Crystal & Symmetry & Method & Volume [Å³/atom] & measured \\
\hline
magnesium nickel oxide (MgNi9O10) & P-1, triclinic & r²SCAN+U & 9.2 & - \\
Ba3Mg4Sn4 intermetallic & Immm, orthorhombic & r2SCAN & 30.7 & - \\
HfCu2 intermetallic & Imma, orthorhombic & r2SCAN & 14.8 & - \\
zirconium germanate (ZrGeO4) & I4_1/amd, tetragonal & r2SCAN & 11.8 & ZrGeO4 (I41/a): volume 10.41 Å³/atom (diffraction) \\